Q: What does DFT-PBEsol give for a CuInSe₂(112̄0) slab in R3m, rhombohedral (4.1 Å film)?
A: The ionization energy is 5.33 eV.
In experiments on CuInSe2 (I-42d), the ionisation energy is 5.65 eV (single crystal, (011) face, photoelectron spectroscopy).

Q: What does DFT-HSE06 give for the (110) surface of TiSiO4 in Imm2 (9.7 Å film)?
A: The ionization energy is 7.06 eV.

Task: estimate the SCAN result for a two-dimensional structure of α-SeSn in Pnma, orthorhombic (3 layers).
Answer: ionization energy 4.51 eV
As measured, SeSn (orthorhombic (GeS-type, Pnma)) has an ionisation energy of 4.92 eV ((100) face, XPS secondary cut-off).

Q: What does optB88-vdW give for a two-dimensional structure of GeSb₂Te₄ in R3m, rhombohedral (2 layers) (remark: doubtful)?
A: The ionization energy is 5.23 eV.

Q: What does AM05 give for a (110)-oriented surface of thortveitite (O₇Sc₂Si₂) (5.0 Å film)?
A: The ionization energy is 6.82 eV.

Task: estimate the PBEsol+D3(BJ) result for a two-dimensional structure of BiCl₄Li in C2/m, monoclinic (3 layers).
Answer: ionization energy 7.42 eV

Q: What does vdW-DF-cx give for a vacancy-ordered double perovskite Cl₆Cs₂Sn(110) slab in Fm3̄m, cubic (14.6 Å film)?
A: The ionization energy is 7.08 eV.

Task: estimate the r²SCAN+D3(BJ) result for a two-dimensional structure of SSeSn in C2/m, monoclinic (3 layers).
Answer: ionization energy 6.48 eV

Task: estimate the rSCAN result for a CuPt-type GaInP₂(112̄0) slab (8.0 Å film).
Answer: ionization energy 5.60 eV

Task: estimate the DFT-PBEsol result for a zinc-blende GeSi(110) slab (5.9 Å film, hydrogen-capped).
Answer: ionization energy 4.67 eV

Task: estimate the PBE+D3 result for an AlInS₃(112̄0) slab in R3c, rhombohedral (12.6 Å film).
Answer: ionization energy 6.11 eV

Task: estimate the DFT (LDA) result for a CdSe₅Zn₄(112̄0) slab in R3m, rhombohedral (6.1 Å film).
Answer: ionization energy 5.74 eV

Q: What does DFT-PBEsol give for the (11-20) surface of MgCdSSe in P3m1 (8.3 Å film)?
A: The ionization energy is 6.27 eV.

Task: estimate the PBE+D3(BJ) result for a two-dimensional structure of GaIn₃SSe₃ in Pm, monoclinic (2 layers).
Answer: ionization energy 5.72 eV

Q: What does DFT-r2SCAN give for an AlN₃ScY(112̄0) slab in P3m1, trigonal (8.0 Å film)?
A: The ionization energy is 3.22 eV.

Task: estimate the WC result for an alpha-Sn(110) slab in Fd3̄m, cubic (4.7 Å film, hydrogen-capped).
Answer: ionization energy 4.88 eV

Task: estimate the DFT-PBE result for a CdMg₂O₄Zn(112̄0) slab in P3m1, trigonal (6.6 Å film).
Answer: ionization energy 5.71 eV

Q: What does DFT-PBEsol give for a film, in (100) orientation, of MgO₃Si (about 10 Å thick (on the ordered crystal's own axes), with Sn for the outermost Si)?
A: The ionization energy is 6.42 eV.

Q: What does DFT (LDA) give for a two-dimensional structure of PtS₂ in P3̄m1, trigonal (3 layers)?
A: The ionization energy is 5.49 eV.

Q: What does DFT-PBEsol give for an AsGa₂InP₂(010) slab in Imm2, orthorhombic (8.0 Å film)?
A: The ionization energy is 4.95 eV.

Q: What does DFT (LDA) give for a two-dimensional structure of O1-NiO₂ in P3̄m1, trigonal (2 layers)?
A: The ionization energy is 8.13 eV.

Task: estimate the DFT-PBE result for the (11-20) surface of SnGe in R-3m (6.6 Å film, hydrogen-capped).
Answer: ionization energy 4.72 eV

Task: estimate the PBE0@PBE result for the (110) surface of rock-salt RbBr in Fm-3m (14.9 Å film).
Answer: ionization energy 6.74 eV

Task: estimate the RPBE result for an AlAs₂Ga₃P₂(010) slab in Cm, monoclinic (5.9 Å film).
Answer: ionization energy 5.12 eV

Task: estimate the LAK result for a PbS₂Sn(101̄0) slab in R3̄m, rhombohedral (7.1 Å film).
Answer: ionization energy 5.05 eV

Q: What does vdW-DF-C09 give for an O₄TiZr(001) slab in P2/c, monoclinic (7.7 Å film)?
A: The ionization energy is 6.02 eV.

Task: estimate the DFT-PBE result for a zinc-blende BrCu(110) slab (8.1 Å film).
Answer: ionization energy 5.11 eV

Task: estimate the optB86b-vdW result for the (010) surface of HgP4 in P21/c (15.6 Å film).
Answer: ionization energy 5.09 eV

Q: What does DFT-PBEsol give for an As₃In₆P₂Sb(101̄0) slab in P31m, trigonal (6.4 Å film)?
A: The ionization energy is 5.21 eV.

Q: What does r²SCAN+D3(BJ) give for a two-dimensional structure of As₂Ge₃P₄Si₃ in Cm, monoclinic (1 layer) (remark: doubtful)?
A: The ionization energy is 5.74 eV.

Q: What does DFT (LDA) give for a two-dimensional structure of Cd₃Se₄Zn in I4̄2m, tetragonal (2 layers)?
A: The ionization energy is 5.96 eV.

Task: estimate the PBE+D3 result for a beta-N₄Si₃(0001) slab (5.9 Å film).
Answer: ionization energy 6.04 eV